1. triclinic ordered RbAlSe$_{0.5}$S$_{1.5}$ (space group P1, no. 1): r2SCAN meta-GGA computed bandgap 3.7 eV
2. monoclinic scandium niobate(0 1 0) surface (space group C2/c, no. 15), t$_{film}$ = 10.5 Å: HISS (remark: doubtful: the cells may differ in a second way, such as a distortion that only some of them made, so their differences needn't come from the stated change) computed bandgap 5.8 eV [lab value: bulk ScNbO4 (monoclinic wolframite-type, P2/c): band gap = 4.8 eV (powder, UV-vis diffuse reflectance)]
3. tetragonal ordered Sn$_{0.2}$Ge$_{0.8}$ (space group I4$_1$/a, no. 88): DFT (PBEsol) computed bandgap 0.0 eV
4. orthorhombic IrRu$_5$Ti$_6$(0 0 1) surface (space group Immm, no. 71), t$_{film}$ = 19.4 Å: r2SCAN meta-GGA computed bandgap 0.0 eV
5. monoclinic CuAu$_4$Pd$_3$ (space group C2/m, no. 12): HSE06 hybrid DFT computed bandgap 0.0 eV
6. trigonal Bi$_2$Ti$_6$N (space group P$\bar{3}$m1, no. 164): HISS computed bandgap 0.0 eV
7. Pt$_2$Fe, slab cut parallel to the (10$\bar{1}$0) plane, thickness: approx. 13 Å: HSE06 hybrid DFT computed bandgap 0.0 eV
8. tetragonal Ga$_3$RhLa(1 0 0) surface (space group I4mm, no. 107), t$_{film}$ = 4.3 Å: HISS computed bandgap 0.0 eV
9. monoclinic Ti$_2$Ga$_2$O$_7$(0 1 0) surface (space group P2$_1$/c, no. 14), t$_{film}$ = 4.9 Å: HSE06 hybrid DFT computed bandgap 4.6 eV
10. CuAgBaSb$_2$, slab cut parallel to the (100) plane, roughly 7 angstroms thick, using the ordered phase's crystallographic axes, outermost copper atoms replaced by lithium: HSE06 hybrid DFT computed bandgap 0.0 eV
11. monoclinic ordered Sc$_3$As$_2$Te$_{0.5}$S$_{0.5}$ (space group C2/m, no. 12): HSE12s computed bandgap 0.0 eV
12. tetragonal Mg$_2$Ba$_3$ (space group P4/mmm, no. 123): HLE17 computed bandgap 0.0 eV